Computed values

L12 Ir3Zr [Pm-3m], +3% biaxial strain in the (001) plane by PBEsol → phonon-limited in-plane resistivity ρ_ab at 300 K 11.37 μΩ cm, c-axis electron-phonon resistivity at 300 K 10.72 μΩ cm, λ_ep 0.381, electron MFP at 300 K 9.089 nm
N3Ti2Zr [I4/mmm] by PBEsol → phonon-limited in-plane resistivity ρ_ab at 300 K 21.78 μΩ cm, c-axis electron-phonon resistivity at 300 K 40.01 μΩ cm, λ_ep 0.808, electron MFP at 300 K 3.388 nm
hcp Mg [P63/mmc] by PBEsol → phonon-limited in-plane resistivity ρ_ab at 300 K 3.992 μΩ cm, c-axis electron-phonon resistivity at 300 K 3.335 μΩ cm, λ_ep 0.239, electron MFP at 300 K 26.32 nm [measured: resistivity 4.5 μΩ cm (hcp, in the basal plane, 293 K), resistivity 3.94 μΩ cm (single crystal, along c, 300 K), electron–phonon coupling constant 0.35 (empirical, from tunnelling, Tc and specific heat)]
ruthenia [P42/mnm], +1% uniaxial strain along [001] by PBEsol → phonon-limited in-plane resistivity ρ_ab at 300 K 35.70 μΩ cm, c-axis electron-phonon resistivity at 300 K 38.18 μΩ cm, λ_ep 0.755, electron MFP at 300 K 4.551 nm [measured: unstrained RuO2 (P42/mnm): resistivity 36 μΩ cm (along c, 295 K, AC four-probe); unstrained RuO2 (rutile, P42/mnm): resistivity 35.2 μΩ cm (300 K)]
CuPt [P-6m2] by PBEsol → phonon-limited in-plane resistivity ρ_ab at 300 K 3.517 μΩ cm, c-axis electron-phonon resistivity at 300 K 7.163 μΩ cm, λ_ep 0.178, electron MFP at 300 K 19.88 nm
C2TaTi [P-4m2] by PBEsol → phonon-limited in-plane resistivity ρ_ab at 300 K 14.90 μΩ cm, c-axis electron-phonon resistivity at 300 K 15.18 μΩ cm, λ_ep 0.350, electron MFP at 300 K 9.126 nm
hexagonal nickel monoselenide [P63/mmc] by PBEsol → phonon-limited in-plane resistivity ρ_ab at 300 K 31.01 μΩ cm, c-axis electron-phonon resistivity at 300 K 19.05 μΩ cm, λ_ep 0.683, electron MFP at 300 K 4.042 nm
D022 titanium trialuminide by r²SCAN → phonon-limited in-plane resistivity ρ_ab at 300 K 9.249 μΩ cm, c-axis electron-phonon resistivity at 300 K 10.10 μΩ cm, λ_ep 0.169, electron MFP at 300 K 16.02 nm [measured: TiAl3 (I4/mmm): resistivity 20 μΩ cm (film, approximate value)]